Calculated properties

Na4Br3I (No. 121) | DFT (PBEsol) | Hill shear modulus 1.69 GPa | Young's modulus (Voigt–Reuss–Hill average) 4.87 GPa | elastic stiffness constant C11 15.02 GPa | elastic stiffness constant C12 13.16 GPa | elastic stiffness constant C13 13.01 GPa | elastic stiffness constant C33 13.26 GPa
LaFeGa5 (No. 123) | MACE-MPA-0 (machine-learned potential) (remark: not the ground state) | cell volume per atom 19.0 Å³ per atom
GeSn6C (No. 156) | HSE12s | average DOS within approximately ±0.2 eV of the Fermi level 0.224 states/eV per atom
LiVTe2 (No. 194), +2% biaxial strain in the (0001) plane, other dimensions held | DFT (PBEsol) (remark: without LO-TO splitting) | top zone-centre optical mode 327 cm⁻¹
Ag3Pt5 (No. 38), on the lattice of Ag3Au5 | MACE-MPA-0 (machine-learned potential) | softest optical mode frequency at q = 0 (negative if unstable) 34.19 cm⁻¹
wurtzite CdSe (P63mc), +2% biaxial strain in the (10-10) plane | DFT-LDA | computed Eg^dir 0.264 eV; vs experiment: unstrained CdSe (wurtzite, P63mc): band gap 1.75 eV (298 K)
CaPd2Zn2 (I4/mmm) | HSE06 hybrid DFT | computed bandgap energy 0.00 eV
AgGaTe2 (P3m1), on the lattice of InGaTe2 | r2SCAN+rVV10 | softest optical mode frequency at q = 0 (negative if unstable) -49.41 cm⁻¹
SrMgSb (No. 139), at 8 GPa | PBEsol+D3 (remark: without LO-TO splitting) | top zone-centre optical mode 278 cm⁻¹
Ni2AuAg (No. 225), on the lattice of Ni2AuSn | DFT (PBEsol) | average DOS within approximately ±0.2 eV of the Fermi level 1.478 states/eV per atom | average electron speed at the Fermi level 1.812 10⁵ m/s | spin polarisation near the Fermi level -54.43 % | maximum site-projected spin moment 0.250 Bohr magnetons
Hf3ZrCN3 (No. 156) | DFT (PBEsol) (remark: without LO-TO splitting) | top zone-centre optical mode 701 cm⁻¹
Au3AgZn4 (R-3m), at 5 GPa | r2SCAN meta-GGA | cell length a 4.396 angstrom | cell length c 21.56 angstrom | density 13.26 g/cm³ | ⟨dNN⟩ 2.668 angstrom | min. Zn–1NN distance 2.656 angstrom | longest Zn bond length in the first coordination shell 3.109 angstrom
Hf3SSe5 (No. 156) | DFT-LDA | hole effective mass (harmonic mean over directions) 0.240 mₑ
Sc2OS (No. 166) | r2SCAN meta-GGA | cell volume per atom 14.2 Å³ per atom
WN2 (P-6m2) | DFT (PBEsol) | mean electronic dielectric constant ε∞ 13.64 | long-wavelength index of refraction (isotropic average) 3.694
Ga7N3SbAs3 (R3) | DFT-LDA (remark: doubtful: it includes the strain energy of another functional's geometry) | formation energy from the elements -0.33 eV/atom
TaIrPtNi (No. 119) | PET-OMat-S (machine-learned potential) | cell volume per atom 14.6 Å³ per atom
WAl3 (No. 221), on the lattice of TiAl3 | HSE06 hybrid DFT | softest optical mode frequency at q = 0 (negative if unstable) 171.8 cm⁻¹
GeCu3 (No. 194) | DFT-LDA | cell volume per atom 11.9 Å³ per atom
Tl2PdHgBr6 (No. 12), on the lattice of Tl2PdHgCl6 | PBEsol0 | computed bandgap energy 2.75 eV
A15 Cr3Pt, at 3 GPa | DFT (PBEsol) | computed bandgap energy 0.00 eV
calcium nitride (No. 164), +1.2% biaxial strain in the (10-10) plane | evGW@r2SCAN | computed bandgap energy 2.96 eV; vs experiment: unstrained Ca3N2 (α, anti-bixbyite, Ia-3): band gap 1.55 eV
silver(II) triflate (No. 2) | HSE06+D3(BJ) | cell volume per atom 14.0 Å³ per atom; vs experiment: volume 13.86 Å³/atom (293 K, diffraction)
palladium sulfide (No. 131) | DFT-LDA | cell volume per atom 17.9 Å³ per atom; vs experiment: PdS (P42/m): volume 17.08 Å³/atom (diffraction)
AuCu (No. 59) | HSE12s (remark: doubtful: it relaxed to a cell whose proportions differ from the given one's by over 8%) | computed bandgap energy 0.00 eV
Fe2Ga3 (No. 164) | PET-OMat-S (machine-learned potential) (remark: without LO-TO splitting) | top zone-centre optical mode 287 cm⁻¹
Si3GeS8 (No. 1) | rVV10 | conduction-band effective mass 0.91 mₑ
IrAl6Si2 (No. 189) | DFT (PBEsol) (remark: without LO-TO splitting) | top zone-centre optical mode 374 cm⁻¹
Nb3CN2 (No. 46) | r2SCAN meta-GGA | electron-phonon coupling constant λ 0.351 | 300 K electron mean free path 7.705 nm
GaAlP2 (No. 166), +3% biaxial strain in the (0001) plane, other dimensions held | r2SCAN meta-GGA (remark: without LO-TO splitting) | top zone-centre optical mode 449 cm⁻¹
Mg2CdZnO4 (P4mm) | r2SCAN meta-GGA | conduction-band effective mass 0.29 mₑ
1T-zirconium ditelluride, +3% uniaxial strain along [11-20] | r2SCAN meta-GGA | average DOS within approximately ±0.2 eV of the Fermi level 0.193 states/eV per atom | average electron speed at the Fermi level 3.652 10⁵ m/s